Computed values

formula  symmetry  system  method  remark  result
CdMg2Ca6  P-62m  -  r2SCAN+rVV10  -  shear modulus 9 GPa; Young's modulus 25 GPa
MgSr2TeO6  C2/m  -  r2SCANh  -  formation energy -2.55 eV per atom
Ni4Sc3Y  R-3m  -  r2SCAN meta-GGA  -  magnetic moment 0.00 μB per atom
epsilon1-copper germanide  -  -  DFT (PBEsol)  -  volume 12.2 Å³ per atom
Ga3Ni4Ge  R3  -  r2SCAN meta-GGA  -  density 8.73 g/cm³; energy above competing phases 12 meV/atom; cohesive energy 4.23 eV/atom; states at Fermi level 0.24 per eV per atom
Pd2Se3  Pmmn  (001) surface  r2SCAN meta-GGA  -  adsorption energy of C by r2SCAN 4.978 eV; adsorption energy of CH3 by r2SCAN 1.61 eV; adsorption energy of C less that of CH3 by r2SCAN 3.37 eV
Ta3ZrC4  I4/mmm  (100) surface plane  r2SCAN meta-GGA  -  surface energy 1.70 J/m²
TiSnO4  P-421m  -  r2SCAN+U  -  bulk modulus 220 GPa
Al2GaP3  Cc  start: r²SCAN  G₀W₀@r2SCAN  -  least direct gap by G0W0 from r2SCAN 2.94 eV; excess of the least direct gap over the band gap by G0W0 from r2SCAN 0.34 eV
VTiN2  P4/mmm  (110) surface plane  the study of adsorption in HSE06+D4 (starting from r2SCAN's structures)  -  adsorption energy of H by HSE06+D4 0.37 eV; adsorption energy of OH by HSE06+D4 -0.71 eV; adsorption energy of H less that of OH by HSE06+D4 1.08 eV
ZnBa2TeO6  R-3m  -  r2SCAN meta-GGA  -  formation energy -2.22 eV per atom
Ga3Ti12Ge  Pmmm  -  r2SCAN meta-GGA  -  density 5.48 g/cm³; energy above competing phases 22 meV/atom; cohesive energy 4.65 eV/atom; states at Fermi level 0.88 per eV per atom
TiPbS2  R-3m  (0001) surface plane  the study of adsorption in HSE06 (starting from r2SCAN's structures)  -  adsorption energy of OH by HSE06 0.33 eV; adsorption energy of Cl less that of OH by HSE06 -1.242 eV
Mn7Li9O16  P-1  -  r2SCAN+U  -  bulk modulus 109 GPa
Sr3Ga3TaSi2O14  P321  -  PBEsol ΔSCF, scaled to measurement  -  estimated energy of Ce³⁺'s lowest 4f-5d absorption 3.71 eV
Sc17OsMo3O36  P1  -  r2SCAN meta-GGA  the magnetic order is undecided  largest atomic moment 1.19 μB; magnetisation 0.02 T; lead of parallel spins over the best other order 1 meV per magnetic atom